DFT-PBEsol gives In₂Al₂AsP₃ [No. 160] (remark: without LO-TO splitting) an ω_max(Γ) of 435 1/cm. CHGNet 0.3.0 (machine-learned potential) gives TiFeO₃ [No. 38] (remark: without LO-TO splitting) an ω_max(Γ) of 495 1/cm. Experimentally, TiFeO3 (ilmenite, R-3) has a highest zone-centre phonon of 681.7 cm⁻¹ (300 K, Raman spectroscopy). r2SCAN+rVV10 gives FeC₄O₄ [No. 72] (on the lattice of RuC4O4) (remark: without LO-TO splitting) an ω_max(Γ) of 2170 1/cm. DFT-PBEsol predicts that beryllium telluride [No. 136] (at 1 GPa) (remark: without LO-TO splitting) has an ω_max(Γ) of 521 1/cm. In the lab, BeTe (F-43m) shows a highest zone-centre phonon of 461 cm⁻¹ (film, Raman scattering). DFT (LDA) gives germanium(IV) selenide [No. 92] (remark: without LO-TO splitting) an ω_max(Γ) of 290 1/cm. DFT-r2SCAN predicts that Be₂Zn₂Se₃S [No. 8] (remark: without LO-TO splitting) has an ω_max(Γ) of 526 1/cm. DFT-PBEsol predicts that RbLiZnF6 [P312] (+0.75% uniaxial strain along [0001]) (remark: without LO-TO splitting) has an ω_max(Γ) of 464 1/cm. DFT-PBEsol gives NbAuAl [No. 107] (remark: without LO-TO splitting) an ω_max(Γ) of 322 1/cm. MACE-MPA-0 (machine-learned potential) predicts that Sr₂CuGa [No. 160] (remark: without LO-TO splitting) has an ω_max(Γ) of 149 1/cm. HISS gives Ba₂Hg₃Ga [No. 25] (remark: without LO-TO splitting) an ω_max(Γ) of 139 1/cm. DFT-r2SCAN gives RbMgTlF4 [I4mm] (remark: without LO-TO splitting) an ω_max(Γ) of 443 1/cm. PET-OMat-S (machine-learned potential) gives Ag₂CdGeS₄ [No. 121] (+1% uniaxial strain along [100]) (remark: without LO-TO splitting) an ω_max(Γ) of 343 1/cm. MACE-MPA-0 (machine-learned potential) gives In₃GaP₃Sb [No. 160] (on the lattice of In3GaAs3Sb) (remark: without LO-TO splitting) an ω_max(Γ) of 300 1/cm. DFT-r2SCAN gives kesterite copper zinc tin sulfide (+2% uniaxial strain along [001]) (remark: without LO-TO splitting) an ω_max(Γ) of 343 1/cm. In experiments on unstrained Cu2ZnSnS4 (I-4), the highest zone-centre phonon is 352 cm⁻¹ (single crystal, polarised Raman scattering). DFT-r2SCAN predicts that LiCaZnF₆ [No. 149] (on the lattice of LiSrZnF6) (remark: without LO-TO splitting) has an ω_max(Γ) of 423 1/cm. MACE-MPA-0 (machine-learned potential) predicts that B2 ZrCo [Pm-3m] (remark: not the ground state; without LO-TO splitting) has an ω_max(Γ) of 129 1/cm.